Computed values

Task: estimate the spline MEAM (force field) result for hcp Ti.
Answer: V/N 17.4 A^3/atom
Experiment gives it a volume of 17.66 Å³/atom (diffraction).

Task: estimate the PET-MAD-S 1.6 (machine-learned potential) result for wurtzite MgTe (P63mc) (-1.2% biaxial strain in the (0001) plane).
Answer: V/N 33.3 A^3/atom
Experimentally, unstrained MgTe (P63mc) has a volume of 32.42 Å³/atom (diffraction).

Q: What does DFT (PBEsol) give for KYNiO3 (Imm2)?
A: The V/N is 12.7 A^3/atom.

Q: What does DFT (PBE) give for cubic perovskite SrSnO$_{3}$?
A: The V/N is 13.9 A^3/atom.
In the lab, SrSnO3 (Pnma) shows a volume of 13.13 Å³/atom (diffraction).

Q: What does DFT (PBEsol) give for MnAg (R$\bar{3}$m) (remark: not the ground state)?
A: The V/N is 15.5 A^3/atom.

Q: What does DFT-LDA give for TiWO$_{5}$ (Amm2) (ε$_{biax}$ = -0.75% in the (100) plane)?
A: The V/N is 12.5 A^3/atom.

Task: estimate the CHGNet 0.3.0 (machine-learned potential) result for CdZnO$_{2}$ (Cm) (ε$_{biax}$ = +0.75% in the (001) plane).
Answer: V/N 14.7 A^3/atom

Q: What does PET-MAD-S 1.6 (machine-learned potential) give for ScAl$_{3}$N$_{4}$ (Pm$\bar{3}$m)?
A: The V/N is 9.1 A^3/atom.

Q: What does r2SCAN meta-GGA give for Ba$_{2}$TiPbO$_{6}$ (P4/mmm) (at a pressure of 15 GPa)?
A: The V/N is 13.1 A^3/atom.

Q: What does PET-OMat-S (machine-learned potential) give for MnP-type NiSi (ε$_{biax}$ = -2% in the (001) plane)?
A: The V/N is 11.9 A^3/atom.
Experiment gives unstrained NiSi (Pnma) a volume of 12.15 Å³/atom (diffraction).

Task: estimate the DFT (PBEsol) result for KLaSn$_{2}$O$_{6}$ (Pmm2).
Answer: V/N 13.9 A^3/atom

Q: What does PET-OMAD-S (machine-learned potential) give for Pt$_{3}$CoSi$_{4}$ (P2$_{1}$/m)?
A: The V/N is 14.0 A^3/atom.

Q: What does DFT (PBE) give for ZnIn$_{2}$SnO$_{6}$ (P$\bar{6}$m2) (at a pressure of 15 GPa)?
A: The V/N is 12.1 A^3/atom.

Q: What does DFT (PBEsol) give for Ta$_{4}$Nb$_{3}$C$_{7}$ (R$\bar{3}$m) (ε$_{biax}$ = +3% in the (0001) plane)?
A: The V/N is 11.4 A^3/atom.

Task: estimate the PET-MAD-S 1.6 (machine-learned potential) result for LiCaAlP$_{2}$ (Pmmm) (ε$_{biax}$ = -2.25% in the (001) plane).
Answer: V/N 23.3 A^3/atom

Task: estimate the SevenNet-l3i5 (machine-learned potential) result for Hg$_{4}$SeTe$_{3}$ (P3m1).
Answer: V/N 35.5 A^3/atom

Task: estimate the DFT (PBE) result for Al7P4As3 (R3m) (R3m order with 43% unlike pairs).
Answer: V/N 22.0 A^3/atom

Task: estimate the DFT (PBEsol) result for Cs$_{2}$InBiCl$_{6}$ (P4/mmm).
Answer: V/N 33.7 A^3/atom

Q: What does EAM (force field) give for Ta3W4Ag (Pm) (+0.5% uniaxial strain along [010])?
A: The V/N is 17.0 A^3/atom.

Q: What does DFT (PBEsol) give for Nb$_{3}$ZrC$_{2}$ (Cm)?
A: The V/N is 14.4 A^3/atom.

Task: estimate the r2SCAN+rVV10 result for 1T-HfS$_{2}$.
Answer: V/N 22.3 A^3/atom

Task: estimate the DFT (PBEsol) result for LiScRu2O6 (I-42m).
Answer: V/N 10.7 A^3/atom

Task: estimate the r2SCAN+D4 result for orthorhombic SiS2 (Ibam) (+2.4% biaxial strain in the (001) plane).
Answer: V/N 25.8 A^3/atom
Measurements on unstrained SiS2 (Ibam) find a volume of 24.65 Å³/atom (diffraction).

Q: What does r2SCAN+rVV10 give for La$_{2}$AsN$_{2}$ (I4/mmm) (at a pressure of 2 GPa)?
A: The V/N is 20.8 A^3/atom.

Q: What does revPBE+D3(BJ) give for Ag$_{3}$Cl$_{2}$Br (P$\bar{6}$m2)?
A: The V/N is 21.9 A^3/atom.

Task: estimate the DFT (PBE) result for SnSi3Ge4 (Amm2) (+1.2% biaxial strain in the (010) plane).
Answer: V/N 24.3 A^3/atom

Task: estimate the rev-vdW-DF2 result for PbBrI (P3m1) (ε$_{biax}$ = +1.6% in the (0001) plane).
Answer: V/N 39.2 A^3/atom

Q: What does DFT (PBEsol) give for GaScO3 (P3m1)?
A: The V/N is 11.0 A^3/atom.

Q: What does bond-order (force field) give for Cd3SeTe2 (Cm) (+0.5% uniaxial strain along [001])?
A: The V/N is 31.8 A^3/atom.

Task: estimate the PBE+D3(BJ) result for HfZr3S2Se6 (Pm) (+1.5% uniaxial strain along [010]).
Answer: V/N 24.0 A^3/atom

Q: What does DFT (PBE) give for Na$_{2}$Ti$_{2}$Sb$_{2}$O (I4/mmm) (ε$_{biax}$ = +3.6% in the (110) plane)?
A: The V/N is 21.7 A^3/atom.
Experiment gives unstrained Na2Ti2Sb2O (I4/mmm) a volume of 20.40 Å³/atom (diffraction).

Q: What does LAK give for cubic Rb$_{2}$SnBr$_{6}$ (at a pressure of 3 GPa)?
A: The V/N is 30.4 A^3/atom.